ordered Si$_{0.5}$Ge$_{0.25}$Sn$_{0.25}$ (space group P3m1, trigonal), -1.5% uniaxial strain along [1-100] by PET-OMAD-S (machine-learned potential) -> average volume per atom 24 Å^3/atom
chromium aluminum niobium selenide (Cr2AlNbSe6) (space group R3), (0001) in-plane biaxial strain of +0.75% by PBEsol -> average volume per atom 20 Å^3/atom
ScAlO$_3$ (scandium aluminate) (space group C2/m, monoclinic) by PBE -> average volume per atom 12 Å^3/atom; vs expt.: ScAlO3 (Pnma): volume = 9.30 Å³/atom (diffraction)
TiPtSe4 (space group P2/m) by r2SCAN+D3(BJ) -> average volume per atom 22 Å^3/atom
SnS$_2$ (tin disulfide) (space group I4/m, tetragonal), +1.5% uniaxial strain along [001] by LDA -> average volume per atom 27 Å^3/atom
Rb$_2$NiTe$_2$ (space group Immm, orthorhombic) by PBE -> average volume per atom 35 Å^3/atom
rhombohedral KNbO3 (space group R3m), +0.5% uniaxial strain along [11-20] by PBE -> average volume per atom 13 Å^3/atom; vs expt.: unstrained KNbO3 (P4mm): volume = 12.98 Å³/atom (diffraction)
SbSI (antimony sulfoiodide) (space group Pnma, orthorhombic), +2% biaxial strain in the (001) plane by PBE+D3(BJ) -> average volume per atom 29 Å^3/atom; vs expt.: unstrained SbSI (Pnma): volume = 29.49 Å³/atom (diffraction)
ordered Ba$_2$MgInSi$_{1.5}$Ge$_{0.5}$ (space group Fmm2, orthorhombic) by PET-OMAD-S (machine-learned potential) -> average volume per atom 30 Å^3/atom
B2 ruthenium aluminide (space group Pm-3m, cubic), -2.4% uniaxial strain along [110] by PBE -> average volume per atom 13 Å^3/atom; vs expt.: unstrained RuAl (Pm-3m): volume = 13.39 Å³/atom (diffraction)
Fe$_3$Ni$_2$ (space group C2/m, monoclinic), -0.75% uniaxial strain along [001] by PET-OMat-S (machine-learned potential) -> average volume per atom 11 Å^3/atom
SbVS4 (space group P-6m2) by rev-vdW-DF2 -> average volume per atom 20 Å^3/atom